Calculated properties

r2SCAN meta-GGA run on cubic GeAs2O7 (Pa-3) finished: E_f = -1.31 eV per atom
r2SCAN meta-GGA run on tetragonal ordered Ba0.2Sr0.8Sc2Zr2Sb2S (I4/m) finished: E_f = -1.20 eV per atom
r2SCAN meta-GGA run on tetragonal Li8MgNi (P4mm) finished: E_f = -0.01 eV per atom
r2SCAN meta-GGA run on orthorhombic Sr3SnSeS3 (Pmn2_1) finished: E_f = -1.94 eV per atom
r2SCAN meta-GGA run on monoclinic Lu15CuTi16O56 (C2/m) finished: E_f = -3.48 eV per atom
r2SCAN meta-GGA run on tetragonal HfNi5Pt5ZnAl8 (I-4) finished: E_f = -0.80 eV per atom
DFT (PBEsol) run on monoclinic Si4N5 (C2/m) finished: E_f = -1.11 eV per atom
r2SCAN meta-GGA run on Hf5Ge3 (P63/mcm) finished: E_f = -0.75 eV per atom
HSE06 hybrid DFT run on famatinite Cu3SbS4 (I-42m) finished: E_f = -0.33 eV per atom [experiment: formation enthalpy = -248 kJ/mol (powder, 298 K, EMF)]
r²SCAN+rVV10 run on rhombohedral Ca3CdZnAs2Se2 (R3m) finished: E_f = -1.44 eV per atom
r²SCAN+rVV10 run on BaHgTe2 (P21/c) finished: E_f = -1.09 eV per atom
r2SCAN meta-GGA run on trigonal Ni2In2Sn (P3m1) finished: E_f = -0.17 eV per atom
HSEsol run on orthorhombic AgInTeS (I2_12_12_1) finished: E_f = -0.43 eV per atom
r2SCAN meta-GGA run on monoclinic Zr28Ti8In8Pb6SnC20Bi6 (Cm), non-spin-polarized finished: E_f = -0.75 eV per atom
HSE06+D3 run on hexagonal lithium borocarbide (P6_3/mmc) finished: E_f = -0.49 eV per atom
r2SCAN meta-GGA run on BeGeSi29N40 (Pm) finished: E_f = -1.22 eV per atom
DFT (PBEsol) run on orthorhombic U2Ni9Al (Immm) finished: E_f = -0.27 eV per atom
r²SCAN+rVV10 run on trigonal Ca3Pb2As2Se2 (P-3m1) finished: E_f = -1.40 eV per atom
r²SCAN+rVV10 run on tetragonal zinc silicon nitride (I-42d) finished: E_f = -1.01 eV per atom
r²SCANh run on triclinic Ca16La7BeSb8O48 (P1) finished: E_f = -2.79 eV per atom
r2SCAN meta-GGA run on hexagonal NiAg4Sn4 (P-6m2) finished: E_f = 0.04 eV per atom
r2SCAN meta-GGA run on tetragonal Ba2LuHfHO5 (P4/mmm) finished: E_f = -3.15 eV per atom
r²SCAN+rVV10 run on monoclinic Mg3SnO2(PO4)2 (P2_1/c) finished: E_f = -2.67 eV per atom
r2SCAN meta-GGA run on rhombohedral Ba8Ru7O24 (R-3m) finished: E_f = -2.07 eV per atom
r2SCAN meta-GGA run on hexagonal Pd2SbTe2 (P6_3/mmc) finished: E_f = -0.38 eV per atom
r2SCAN meta-GGA run on trigonal Ni2Si3 (P-3m1) finished: E_f = -0.20 eV per atom
r²SCAN+D4 run on trigonal LiB18N18 (P3m1), non-spin-polarized finished: E_f = -1.31 eV per atom
HSEsol run on tetragonal CuMg2AlTe4 (I-4) finished: E_f = -0.74 eV per atom
r2SCAN meta-GGA run on cubic YIr3 (Pm-3m) finished: E_f = -0.43 eV per atom
r2SCAN meta-GGA run on tetragonal Sc2GeS (P4/nmm) finished: E_f = -1.47 eV per atom
r²SCANh run on triclinic CuMg31Ti7NbN32 (P1) finished: E_f = -1.13 eV per atom
r2SCAN meta-GGA run on monoclinic Co3Cu2Si (P2_1/m) finished: E_f = -0.10 eV per atom